Calculations on a (010) slab of orthorhombic Na$_{2}$LiN$_{3}$O$_{6}$ in Imm2, #44 (t$_{film}$ = 15.4 Å) with HSE06@PBE yield an ionization potential (IP) of 6.32 eV.
Calculations on the (100) surface of Ga3As2Sb in I-4m2 (8.4 Å film) with DFT (PBE) yield a CBM depth below vacuum of 4.03 eV.
Calculations on a (001) slab of orthorhombic HfTa$_{2}$C$_{3}$ in Cmcm, #63 (t$_{film}$ = 4.5 Å) with rev-vdW-DF2 yield a vacuum work function of 3.41 eV.
With HSE06@PBE, we obtain for a sheet of GaSe in P-6m2 (2 layers) an ionization potential (IP) of 5.82 eV. In the lab, GaSe (P-6m2) shows an ionisation energy of 5.4 eV (ultraviolet photoemission in ultrahigh vacuum).
With DFT (r2SCAN), we obtain for a N dopant on a C site in Zr$_{2}$CS MAX phase (1 out of 8) a density of states N(E) averaged over approximately E$_{F}$ ± 0.4 eV of 0.241 states/eV per atom.
With PBE+D3(BJ)+U, we obtain for the (10-10) surface of wurtzite ZnO in P63mc (8.4 Å film) an ionization potential (IP) of 6.19 eV. In experiments on it, the ionisation energy is 7.82 eV ((10-10) face).
With DFT (r2SCAN), we obtain for a vanadium dopant on a Ta site in tetragonal TaP in I4$_{1}$md, #109 (1 out of 18) an a-axis lattice constant of 3.312 angstrom, a unit cell dimension c of 11.42 angstrom, a mean dopant–neighbour distance over the 6 closest atoms of 2.476 angstrom and a change in cell volume per atom of -0.700 %.
Calculations on a Pb dopant on an In site in 2H delafossite CuInO$_{2}$ (1 out of 8) with DFT (PBE) yield a substitution energy E$_{sub}$ of 1.89 eV.
With DFT (r2SCAN), we obtain for LaSc4InN6 in C2/m a cell volume per atom of 12.9 Å³ per atom.
Calculations on hexagonal Sc$_{6}$GaTe$_{2}$ in P$\bar{6}$2m, #189 with DFT (PBEsol) yield a density of states N(E) averaged over approximately E$_{F}$ ± 0.4 eV of 1.082 states/eV per atom.
With MACE-MPA-0 (machine-learned potential), we obtain for orthorhombic IrCo$_{5}$ in Cmmm, #65 a lowest Γ-point phonon frequency excluding acoustic modes (imaginary reported as negative) of 122.9 cm^-1.
Calculations on the (110) surface of GeSiO4 in C2221 (15.2 Å film) with DFT (PBE) yield a surface energy per unit area of 0.92 J m⁻².